We ran PET-OMat-S (machine-learned potential) on AlGaZnO₄ (aluminum gallium zinc oxide) (#160) and found that its average volume per atom is 10.7 Å³ per atom. When 15R-SiC (R3m) (+1% biaxial strain in the (0001) plane) is calculated with DFT (PBEsol), the static k value is 10.7. In experiments on unstrained SiC (15R, R3m), the static permittivity is 9.7 (in the basal plane). When an atomically thin sheet of HfZr₂S₆ (hafnium zirconium sulfide) (+0.75% uniaxial strain in its plane, at right angles to a shortest lattice vector) is calculated with WC, the computed E_gap is 1.05 eV. When TaSbS₅ (#107) is calculated with MACE-MPA-0 (machine-learned potential), the average volume per atom is 35.5 Å³ per atom. We ran DFT (PBE) on intermetallic Hf₂NiCu (#38) (+0.5% biaxial strain in the (001) plane) and found that its density of electronic states g(E) within roughly 0.2 eV on either side of the Fermi level is 0.974 states/eV per atom, its ⟨vF⟩ is 2.216 10⁵ m/s, its strain energy is 0.527 meV atom⁻¹ and its ⟨σ∥⟩ (tension positive) is 0.962 GPa. When PbAl₂SnO₆ (lead aluminum tin oxide) (#121) is calculated with MACE-MPA-0 (machine-learned potential), the average volume per atom is 10.9 Å³ per atom. We ran mBJ on Mg3N2O8 (P21/c) and found that its computed smallest direct gap is 7.744 eV. We ran PET-OMat-S+D3(BJ) (machine-learned potential) on ZrPtGe (F-43m) and found that its average volume per atom is 19.3 Å³ per atom. Measurements on ZrPtGe (Pnma) find a volume of 16.91 Å³/atom (295 K, diffraction). When W (Im-3m) is calculated with DFT (PBE), the density of electronic states g(E) within roughly 0.2 eV on either side of the Fermi level is 0.448 states/eV per atom, the ⟨vF⟩ is 8.014 10⁵ m/s, the VRH shear modulus G is 148.3 GPa, the VRH Young's modulus is 382.7 GPa, the c11 is 512.2 GPa and the c12 is 200.4 GPa. Experimentally, it has a shear modulus of 153 GPa (bcc), a Young's modulus of 410 GPa (bcc, 293 K), a C11 of 501 GPa (cubic, single crystal, 293 K) and a C12 of 198 GPa (bcc). We ran DFT (PBE) on V₂O₅ (vanadium oxide) (#65) and found that its density of electronic states g(E) within roughly 0.2 eV on either side of the Fermi level is 0.183 states/eV per atom. When MoSeTe (#160) is calculated with DFT-LDA, the computed smallest direct gap is 1.388 eV. When InCu₃O₂ (indium copper oxide) (#166) (at 7.5 GPa) is calculated with DFT-LDA, the computed E_gap is 0.00 eV. When In₂HfZrSi₂ (indium hafnium zirconium silicide) (#164) (at 2 GPa) is calculated with DFT (PBE), the cell parameter a is 4.782 Å, the lattice parameter c is 5.790 Å, the theoretical density is 8.044 g/cm3, the mean NN distance is 2.806 Å, the minimum first-shell distance around Si is 2.761 Å and the distance from silicon to the furthest atom in its first coordination sphere is 3.136 Å. When Ba₂HfTe₄ (barium hafnium telluride) (#139) (+2.4% biaxial strain in the (001) plane, other dimensions held) is calculated with DFT (PBEsol), the strain energy is 12.23 meV atom⁻¹ and the ⟨σ∥⟩ (tension positive) is 2.112 GPa. When 1T-TiSe2 (P-3m1) is calculated with r²SCAN+rVV10 (remark: without LO-TO splitting), the highest Γ-point phonon frequency is 304 cm-1. When B3 AgBr (+1.5% biaxial strain in the (001) plane) is calculated with DFT (PBE), the theoretical density is 4.949 g/cm3, the mean NN distance is 2.736 Å, the minimum first-shell distance around Br is 2.736 Å, the distance from bromine to the furthest atom in its first coordination sphere is 2.736 Å and the strain perpendicular to the (001) plane is -2.601 %. As measured, unstrained AgBr (bromyrite, Fm-3m) has a density of 6.473 g/cm³ (298 K). We ran DFT (PBE) on Ga₃AlSb₄ (gallium aluminum antimonide) (#156) (remark: without LO-TO splitting) and found that its highest Γ-point phonon frequency is 308 cm-1. When MnPtNi2 (Pmm2) (+1% biaxial strain in the (001) plane) is calculated with DFT (PBEsol), the cell parameter a is 2.727 Å, the b lattice parameter is 4.211 Å, the lattice parameter c is 4.329 Å, the theoretical density is 12.28 g/cm3, the mean NN distance is 2.518 Å and the minimum first-shell distance around Mn is 2.509 Å. When antiperovskite Sc3InB (Pm-3m) is calculated with DFT (PBEsol), the density of electronic states g(E) within roughly 0.2 eV on either side of the Fermi level is 0.955 states/eV per atom, the VRH shear modulus G is 57.07 GPa, the VRH Young's modulus is 139.1 GPa, the c11 is 168.3 GPa, the c12 is 39.62 GPa and the c44 is 52.69 GPa. When Na2CoGeO4 (Pmn21) (+2% biaxial strain in the (100) plane, other dimensions held) is calculated with DFT (PBEsol), the net spin moment is 0.38 μB/atom. We ran DFT (PBE) on CrVO4-type PVO4 (Cmcm) (remark: not the ground state) and found that its E_f is -2.20 eV atom⁻¹. When ZrTi₃Si₃Ge (#6) (+1.6% biaxial strain in the (001) plane, other dimensions held) is calculated with DFT (PBE), the density of electronic states g(E) within roughly 0.2 eV on either side of the Fermi level is 0.319 states/eV per atom, the strain energy is 8.404 meV atom⁻¹ and the ⟨σ∥⟩ (tension positive) is 4.984 GPa. When B₂NP (#12) is calculated with PBE+D3(BJ), the me* is 0.23 m_0. When TiNiTe₄ (titanium nickel telluride) (#10) is calculated with DFT (PBEsol), the E_f is -0.38 eV atom⁻¹. We ran DFT (PBE) on intermetallic Tm₃Co₈Sn₄ (#186) and found that its cell parameter a is 8.851 Å and its lattice parameter c is 7.398 Å. When intermetallic TaMoCo₆ (#123) is calculated with DFT (PBE) (remark: doubtful), the net spin moment is 0.13 μB/atom. We ran SevenNet-0 (machine-learned potential) on SiGe (#44) and found that its average volume per atom is 21.8 Å³ per atom. We ran DFT (PBEsol) on AgCuSnSe₃ (silver copper tin selenide) (#8) (-0.75% uniaxial strain along [100]) and found that its density of electronic states g(E) within roughly 0.2 eV on either side of the Fermi level is 0.093 states/eV per atom, its strain energy is 0.306 meV atom⁻¹ and its σ_uniaxial (tensile > 0) is -0.471 GPa. When BiFe2SbO6 (Cm) (-2% biaxial strain in the (100) plane) is calculated with DFT (PBE) (remark: doubtful), the density of electronic states g(E) within roughly 0.2 eV on either side of the Fermi level is 0.174 states/eV per atom and the spin polarisation in the vicinity of the Fermi level is -18.86 %. When IrCoGeSi (P21) is calculated with r2SCAN meta-GGA, the average volume per atom is 12.9 Å³ per atom. When beta-Si3N4 (P63/m) (at 6 GPa) is calculated with CHGNet 0.3.0 (machine-learned potential), the average volume per atom is 10.3 Å³ per atom. Experimentally, Si3N4 (P63/m) at ambient pressure has a volume of 10.39 Å³/atom (150 K, diffraction). When Ba₃BPO₃ (#194) (+1% biaxial strain in the (0001) plane) is calculated with r2SCAN meta-GGA, the static k value is 15.4.